DFT results

At the r²SCAN level, the Ga2CuAsS2(001) surface in I-4m2 shows a surface energy of 0.42 J/m2.
According to r²SCAN, In2GeSe in I-42d has an electronic permittivity by r2SCAN of 13.59.
According to r²SCAN+rVV10, a (112) slab of Rb2TiO3 (rubidium metatitanate) in Cmcm has a surface energy of 0.65 J/m2.
At the r²SCAN level, the Cu3Au-type PbPd3(111) surface shows an adsorption energy of H by r2SCAN of -0.76 eV, an adsorption energy of S by r2SCAN of -1.063 eV and an adsorption energy of H less that of S by r2SCAN of 0.30 eV.
According to r²SCAN, Ru16MgBa7O48 in P31m has a formation energy of -1.62 eV/atom.
According to r²SCAN, Zr3SiC in Cmcm has a density of 6.04 g/cm³, an energy above competing phases of 28 meV/atom, a cohesive energy of 6.75 eV/atom and a states at Fermi level of 0.52 per eV per atom.
At the the study of a defect (r²SCAN, against HSE06's band edges) level, interstitial S in AgCuCdGeSe4 in I-4 shows a defect's formation energy in mid-gap, under the growth that favours it of 2.13 eV and an interstitial's formation energy in mid-gap, from its element of 1.43 eV.
At the HSE06 level, Mg3Si2Se6 in P-31c shows a calculated least direct gap of 3.43 eV and a calculated band gap with spin-orbit coupling of 3.18 eV.
At the HSE06 level, VO2(B) in C2/m shows a calculated least direct gap of 1.76 eV and a density of 4.07 g/cm³. In the lab, VO2 (C2/m) shows a density of 4.05 g/cm³ (VO2(B)).
At the r²SCAN+rVV10 level, Nd3TaO4Cl6 in P63/m shows a formation energy of -3.09 eV/atom.
At the r²SCAN+rVV10 level, the (010) surface of InGaTe3 in Cc shows a semilocal electron affinity of 4.07 eV and a semilocal ionisation energy of 5.03 eV.
According to r²SCAN, the Nb8Ta7HfC16(031) surface in P-1 has a work function of 3.57 eV.
At the r²SCAN level, η2-AlCu shows a mean energy of a set of vacancies of 0.74 eV.
According to r²SCAN, a (11-2) slab of W2N3 (ditungsten trinitride) in Cm has a surface energy of 2.31 J/m2.
At the r²SCAN level, the hexagonal copper(II) selenide(11-21) surface (remark: perhaps lowered by a distortion) shows a surface energy of 0.39 J/m2.
According to r²SCAN, a H_{i} center in RhNiAs in Pnma has a binding energy of one added H atom of -0.94 eV, a volume that one added H atom takes up of 4.3 Å³ and a change of the cell's net moment with one H atom added of 0.00 μB.
At the r²SCAN level, the Hf3C2N(10-13) surface in P-3m1 shows a work function of 3.42 eV.
At the r²SCAN level, chalcopyrite CuTlS2 in I-42d shows a volume of 22.3 Å³/atom. In experiments on it, the volume is 21.87 Å³/atom (diffraction).
At the r²SCAN level, InBe2Hf2 in P4/mbm shows a calculated band gap of 0.00 eV.
At the r²SCAN+rVV10 level, LuTe3 in Cmcm shows a formation energy of -0.94 eV/atom.
According to r²SCAN, Zn2AlO2N in Cmc21 has a density of 5.00 g/cm³, an energy above competing phases of 10 meV/atom and a cohesive energy of 4.53 eV/atom.
According to the study of a defect (r²SCAN+rVV10, against HSE06's band edges), a Pt_{Cu} center in GaCuTeSe in I212121 has a defect's formation energy in mid-gap, under the growth that favours it of 1.98 eV.
According to r²SCAN+U, FeCuAg2O4 in P2/m has a calculated band gap of 0.00 eV.
At the r²SCAN level, a (100) slab of austenite (iron) shows a surface energy of 2.35 J/m2. Measurements on Fe (γ, Fm-3m) find a mean surface energy of 2.15 J/m² (high temperature, near melting point).